{"compound": "tetragonal GaAl4As5(1 0 0) surface", "space_group": "I-4", "system": "film 13.5 angstroms in thickness", "method": "MACE-MPA-0+D3(BJ) (machine-learned potential)", "surface formation energy [J m-2]": 1.35}
{"compound": "B1 barium selenide(1 1 0) surface", "system": "film 18.9 angstroms in thickness", "method": "SevenNet-l3i5 (machine-learned potential)", "surface formation energy [J m-2]": 0.54}
{"compound": "orthorhombic NiGe", "space_group": "Pnma", "system": "(100) surface, 5.3 Å film", "method": "DFT (r2SCAN)", "remark": "doubtful", "DOS near EF (about ±0.2 eV) [states/eV per atom]": 0.594}
{"compound": "Pb4SnSe5", "space_group": "C2/m", "system": "neutral Pb vacancy (site 2 of 2), 30-atom cell", "method": "DFT (PBEsol)", "average displacement of first-nearest-neighbor atoms away from the defect site [Å]": 0.068, "maximum displacement of a host atom from its unrelaxed position [Å]": 0.123}
{"compound": "orthorhombic NbPS", "space_group": "Immm", "method": "DFT (PBEsol)", "lattice parameter a [Å]": 3.390, "cell parameter along the b axis [Å]": 4.685, "cell length c [Å]": 11.90, "measured": "a = 3.438, b = 4.725, c = 11.88 Å (diffraction, on the paper's own axes)"}
{"compound": "tetragonal PbO (lead(II) oxide)", "space_group": "P4/nmm", "method": "hybrid DFT (HSE06)", "calculated direct band gap [eV]": 3.109, "measured": "smallest direct gap = 2.84 eV (300 K, optical absorption)"}
{"compound": "InGa2Al3P6", "space_group": "P31m", "method": "MACE-MPA-0 (machine-learned potential)", "longitudinal wave velocity of the polycrystalline aggregate [km/s]": 6.535, "polycrystalline shear wave velocity [km/s]": 3.547, "ΘD (elastic) [K]": 422.0}
{"compound": "Mg2Sn", "system": "(111) film, about 12 Å thick, with Hg for the outermost Mg", "method": "DFT (PBE)", "electron work function [eV]": 4.10}